## MgVCo2 (space group P4/mmm)
DFT-r2SCAN results
calculated band gap: 0.00 eV

## La5Cu6O4S7 (space group Imma)
DFT-r2SCAN results
calculated band gap: 0.00 eV
observed: optical gap = 2.0 eV (orthorhombic layered oxysulfide, powder, 298 K, diffuse reflectance)

## YWN3 (space group Ama2)
DFT-HSE06 results
calculated band gap: 2.50 eV

## Ba4PtTi3O12 (space group P3m1)
DFT-HSE06 results
calculated band gap: 2.54 eV

## PbLa2Br2 (space group P-3m1)
DFT-HSE06 results
calculated band gap: 0.48 eV

## Rb2AgCdF6 (space group I4/mmm)
DFT-HSE06 results
calculated band gap: 2.27 eV

## BaMgSi (space group Pnma)
DFT-HSE06 results
calculated band gap: 0.36 eV

## BaMgSiSe4 (space group P21/m)
DFT-HSE06 results
calculated band gap: 2.48 eV

## SrAgPoF (space group P4/nmm)
DFT-r2SCAN results
calculated band gap: 1.03 eV

## Ni2CoV2O8 (space group Cmce)
DFT-HSE06 results
calculated band gap: 3.35 eV

## CrCo2 (space group Cmcm)
DFT-r2SCAN results
calculated band gap: 0.00 eV

## Cs2Tl2Se3 (space group C2/m)
DFT-HSE06 results
calculated band gap: 0.61 eV

## Ra3MgTaNbO9 (space group P3m1)
DFT-HSE06 results
calculated band gap: 4.56 eV

## RbBaUS4 (space group I4mm)
r2SCAN+rVV10 results
calculated band gap: 1.14 eV

## ordered Mg0.5Hg0.25Zn0.25S (space group I-42m)
GW (G0W0@r2SCAN) results
calculated band gap: 3.30 eV

## CsKNpCl6 (space group P-31c)
DFT-HSE06 results
calculated band gap: 3.57 eV

## Y2SiS5 (space group P21/c)
DFT-HSE06 results
calculated band gap: 3.33 eV

## LiAuC2 (space group P-6m2)
DFT-HSE06 results
calculated band gap: 2.12 eV

## C10H20CdN10O10 (space group P-1)
DFT-HSE06 results
calculated band gap: 4.42 eV

## Ag3Sc3HfSe8 (space group R-3m)
DFT-HSE06 results
calculated band gap: 1.72 eV

## PbPuF6 (space group R-3m)
DFT-HSE06 results
calculated band gap: 3.79 eV

## AgHgBr2Cl (space group P21/m)
DFT-HSE06 results
calculated band gap: 1.77 eV

## LiYb2OsO6 (space group P21/c)
DFT-HSE06 results
calculated band gap: 2.46 eV

## Am2ClF6 (space group C2/m)
DFT-HSE06 results
calculated band gap: 0.32 eV